Computed values

| crystal | symmetry | system | functional | result | observed |
|---|---|---|---|---|---|
| tetragonal CsInCl3 | I4/m | at the r2SCAN+rVV10 geometry | mBJ | calculated E_g^dir 2.34 eV | optical gap 2.9 eV (charge-ordered distorted double perovskite, 300 K, optical absorbance in diamond anvil cell) |
| rock-salt SrS | - | - | RPBE | high-frequency dielectric constant ε_∞ 4.46 | electronic permittivity 4.4 (rock-salt) |
| trigonal Pd3P2S8 | P-3m1 | - | vdW-DF2 | ΔE_f -0.31 eV/atom | - |
| CuF | F-43m | - | rVV10 | V/N 14.3 Å³/atom | - |